Simulation summary

At the DFT (LDA) level, Sc2N [P63mc, hexagonal] shows a V/N of 15 Å^3/atom.
According to hybrid DFT (HSE06), Al2LiHf3 [P4/mmm, tetragonal] has a V/N of 19 Å^3/atom.
According to hybrid DFT (HSE06), Ga2Mn2YC [P4/mmm, tetragonal] (-2% uniaxial deformation along [100]) has a V/N of 15 Å^3/atom.
At the DFT (r2SCAN) level, VWNbC3 [Cm, monoclinic] shows a V/N of 10 Å^3/atom.
At the PET-MAD-S 1.6 (machine-learned potential) level, PtRh2Hf3 [P4/mmm, tetragonal] shows a V/N of 18 Å^3/atom.
At the hybrid DFT (HSE06) level, Sc2S [P4/nmm] (+0.75% biaxial strain in the (100) plane) shows a V/N of 21 Å^3/atom.
According to DFT (PBEsol), AlAuSeS [P-1, triclinic] has a V/N of 20 Å^3/atom.
According to PET-OMat-S (machine-learned potential), Fe2P-type Pt2Ge has a V/N of 16 Å^3/atom.
According to PBEsol+D3(BJ), ordered In0.25Ga0.75P [Pmm2, orthorhombic] has a V/N of 21 Å^3/atom.
At the r²SCAN+rVV10 level, AlCoGe [P4/nmm, tetragonal] shows a V/N of 14 Å^3/atom.
At the PET-OMAD-S (machine-learned potential) level, CGeSi4 [Imm2] shows a V/N of 17 Å^3/atom.
At the BEEF-vdW level, MnPdLaGe2 [I-4m2, tetragonal] shows a V/N of 20 Å^3/atom.
According to HISS, full-Heusler SnCo2Sc (15 GPa) (remark: doubtful) has a V/N of 15 Å^3/atom. Experimentally, SnCo2Sc (Fm-3m) at ambient pressure has a volume of 14.81 Å³/atom (diffraction).
According to TM, Mg3BaC4N8 [R-3m, rhombohedral] has a V/N of 13 Å^3/atom.
At the WC level, CsCl-type LaAg [Pm-3m] shows a V/N of 26 Å^3/atom. As measured, it has a volume of 26.58 Å³/atom (diffraction).
According to DFT (LDA), GaAlFe [Fdd2, orthorhombic] has a V/N of 12 Å^3/atom.
At the MACE-MPA-0+D3(BJ) (machine-learned potential) level, zinc-blende ZnSe (1 GPa) shows a V/N of 22 Å^3/atom. In experiments on ZnSe (F-43m) at ambient pressure, the volume is 22.76 Å³/atom (diffraction).
According to DFT (LDA), V2Cr3 [I4/mmm] has a V/N of 11 Å^3/atom.
According to PET-OMat-S (machine-learned potential), Zr3GeO8 [I-42m, tetragonal] has a V/N of 11 Å^3/atom. As measured, Zr3GeO8 (I-42m) has a volume of 10.91 Å³/atom (diffraction).
According to r²SCAN+D3(BJ), GaS [R-3m, rhombohedral] has a V/N of 22 Å^3/atom. As measured, GaS (P63/mmc) has a volume of 21.57 Å³/atom (diffraction).
According to DFT (r2SCAN), RuPbTeO6 [P312, trigonal] (biaxially strained by -2% in the (0001) plane) has a V/N of 14 Å^3/atom.
At the DFT (PBEsol) level, chalcopyrite CuGaS2 [I-42d] (-3% uniaxial strain along [110]) shows a V/N of 18 Å^3/atom. Experiment gives unstrained CuGaS2 (I-42d) a volume of 18.72 Å³/atom (diffraction).
At the DFT (LDA) level, CoRuLaAs2 [I-4m2, tetragonal] shows a V/N of 17 Å^3/atom.
According to r²SCAN+rVV10, FeCrTa2 [Fm-3m, cubic] has a V/N of 14 Å^3/atom.